Ba2CaAl3Si3 in P-31m / r²SCAN / volume: 26.1 Å^3/atom
tetragonal ReF₄ (rhenium(IV) fluoride) in #139 / r2SCAN+rVV10 / volume: 11.9 Å^3/atom
orthorhombic Cu1 Fe2 Li1 S4 in #42 / r²SCAN / volume: 20.1 Å^3/atom
tetragonal As1 Eu1 La1 in #139 / r²SCAN / volume: 29.2 Å^3/atom
rhombohedral Ca2 P2 Th1 in #166 / r2SCAN+rVV10 / volume: 29.8 Å^3/atom
orthorhombic Ag2 Ge1 S3 in #36 / r²SCAN / volume: 22.4 Å^3/atom [experiment: volume 22.06 Å³/atom (diffraction)]
orthorhombic Dy1 Ga2 Pd1 in #63 / GGA-PBE / volume: 18.7 Å^3/atom
tetragonal B2 Co2 Sc1 in #139 / r²SCAN / volume: 10.1 Å^3/atom
Zr2FeOs3 in P63/mmc / GGA-PBE / volume: 16.3 Å^3/atom
trigonal Ag1 Cr2 K3 O8 in #164 / r2SCAN+rVV10 / volume: 15.3 Å^3/atom
half-Heusler TmPtSb / GGA-PBE / volume: 23.5 Å^3/atom
hexagonal Be2 La1 Rh3 in #191 / r²SCAN / volume: 14.7 Å^3/atom